| Crystal | Symmetry | System | Theory | Remark | Result | experimental value |
|---|---|---|---|---|---|---|
| Ga3Cu2NiZrSc2 | Imm2, #44 | - | PBEsol | - | E_form -0.6 eV/atom | - |
| AlGaSc2N4 | P4mm, #99 | - | PBEsol | - | softest optical mode frequency at q = 0 (negative if unstable) 68.60 cm⁻¹ | - |
| ZrNbC2 | P-3m1 | - | r²SCAN | - | atomic volume 12 A^3/atom | - |
| GaCrZrC | P3m1, #156 | - | r²SCAN | - | E_form -0.4 eV/atom | - |
| Cu2UP2O10 | C2/m, #12 | - | HLE17 | - | net magnetization 0.0 μB/atom | - |
| Ni2LuMgP2 | P-3m1, #164 | - | HSE06 | - | electronic DOS in a window of about ±0.2 eV centered on the Fermi energy 0.221 states/eV per atom | - |
| PdTe | Fm-3m, #225 | - | r2SCAN-L | - | atomic volume 22 A^3/atom | PdTe (P63/mmc): volume = 21.17 Å³/atom (diffraction) |
| YAlCu2O2Se2 | P4mm | on the lattice of YScCu2O2Se2 | WC | - | electronic DOS in a window of about ±0.2 eV centered on the Fermi energy 0.077 states/eV per atom | - |
| W4Zn3MgSe16 | C2, #5 | - | PBEsol | - | electronic DOS in a window of about ±0.4 eV centered on the Fermi energy 0.233 states/eV per atom | - |
| C16H12O2 | P21/c, #14 | - | rVV10 | doubtful | CBM effective mass 4.05 mₑ | - |
| Al3NiCo | Imm2, #44 | -1% isotropic strain within the (100) plane | PBEsol | - | atomic volume 13 A^3/atom | - |
| rhombohedral Bi2Se3 | R-3m | +0.5% uniaxial strain along [11-20] | HSE06+D3 | - | c 29.45 angstrom; mass density 7.458 g cm⁻³; average nearest-neighbour interatomic distance 2.884 angstrom; minimum first-shell distance around Se 2.838 angstrom; maximum first-shell Se–neighbour separation r_max 3.070 angstrom; avg. transverse strain εT -0.159 % | unstrained Bi2Se3 (paraguanajuatite, R-3m): density = 7.68 g/cm³ (single crystal); unstrained Bi2Se3 (tetradymite, R-3m): a = 4.143, c = 28.676 Å (298 K) |
| CdSbO2F | P21/m, #11 | under uniaxial strain of -2% in the [010] direction | HSE06+D3 | - | atomic volume 16 A^3/atom | - |
| SnO | Pmn21, #31 | [001]–[010] shear strain: +1.8% | HSEsol | - | calculated VBM–CBM gap 2.0 eV | unstrained SnO (P4/nmm): band gap = 0.7 eV |
| F | I4/m | at 2 GPa | vdW-DF-cx | - | CBM effective mass 2.88 mₑ | - |
| SrAl2TiO6 | R32 | - | LDA | - | atomic volume 10 A^3/atom | - |
| V3Re3Sb2 | R32 | - | MGGAC | - | electronic DOS in a window of about ±0.2 eV centered on the Fermi energy 0.678 states/eV per atom | - |
| ilmenite-type ZnSnO3 | R-3 | +0.75% shear strain between [11-20] and [0001] | HSE06 | - | strong-absorption onset (α = 10 μm⁻¹) 4.546 eV; reflectivity R(λ = 589 nm) 10.60 %; n(589 nm) 1.966; extinction coefficient at 589 nm 0.000; n(193 nm) 2.164; extinction coefficient at 193 nm 0.415 | - |
| Mo3WNb4 | I4/mmm, #139 | I4/mmm configuration, 50% heteroatomic pairs | PET-MAD-S 1.6 (machine-learned potential) | - | atomic volume 17 A^3/atom | - |
| PbAg8 | I4/mmm, #139 | - | MACE-MPA-0 (machine-learned potential) | - | atomic volume 19 A^3/atom | - |
| Ni8Co2Mn | C2/m, #12 | - | r²SCAN | - | electronic DOS in a window of about ±0.4 eV centered on the Fermi energy 0.882 states/eV per atom; spin polarization near the Fermi level -66.86 %; maximum local spin moment 3.533 Bohr magnetons | - |
| SnCd2S3 | C2/m, #12 | ordered, space group C2/m | HSE06 | - | hole conductivity effective mass (directional harmonic mean) 0.340 mₑ | - |
| PtCu3RuTa | Cc, #9 | - | PET-MAD-S 1.6 (machine-learned potential) | - | bulk modulus B 211 GPa | - |
| PtNi3Si2 | P-6m2 | - | MACE-MPA-0 (machine-learned potential) | - | E_form -0.4 eV/atom | - |